DFT results

rev-vdW-DF2 predicts that orthorhombic GaIn3Pd6Ti2 (#65) (remark: doubtful: it includes the strain energy of another functional's geometry) has a formation enthalpy of -0.6 eV per atom.
SevenNet-l3i5+D3(BJ) (machine-learned potential) gives Zn2Al2Se5 (P-3m1) a G_VRH of 17.43 GPa, a Hill-averaged Young's modulus of 45.29 GPa, an elastic constant C11 of 87.36 GPa, an elastic constant C12 of 40.15 GPa, an elastic constant C13 of 17.40 GPa and an elastic constant C33 of 44.06 GPa.
r²SCAN+D3(BJ) predicts that cubic MgNaSb (#216) has a cell volume per atom of 27 Å^3/atom. Experimentally, MgNaSb (P4/nmm) has a volume of 27.57 Å³/atom (diffraction).
DSH gives orthorhombic Lu2S3 (lutetium sesquisulfide) (#62) (fixed Sb2S3 cell) a theoretical minimum vertical band gap of 3.174 eV.
HSE06 gives tetragonal LaLuO8V2 (#119) (+1% biaxial strain in (001), no Poisson relaxation) a theoretical bandgap of 4.6 eV.
WC gives β-cristobalite-type GeO2 (I-42d) (+2% biaxial strain in the (001) plane) a strain energy of 0.869 meV per atom and an average in-plane stress (tensile positive) of 0.686 GPa.
PBEsol+DMFT predicts that monoclinic CNVW (#6) (fixed TaWCN cell) has a theoretical bandgap of 0.0 eV.
PBEsol gives α-divanadium pentoxide (+3% biaxial strain in (100), no Poisson relaxation) a theoretical bandgap of 1.9 eV. Experimentally, unstrained V2O5 (Pmmn) has a band gap of 2.34 eV.
rev-vdW-DF2 predicts that rhombohedral Pb4SnTe5 (#166) (ε_biax = -3% in the (0001) plane) has a strain energy of 12.08 meV per atom and an average in-plane stress (tensile positive) of -1.879 GPa.
r2SCAN gives B20 nickel monosilicide (+2.4% axial strain in the [001] direction) a lowest zone-centre optic mode frequency (negative when imaginary) of 97.60 1/cm.
HSE06 gives tetragonal PSiSr (#129) a lowest zone-centre optic mode frequency (negative when imaginary) of -81.17 1/cm.
HSE06 gives Zn2OS (I-42d) a cell volume per atom of 15 Å^3/atom.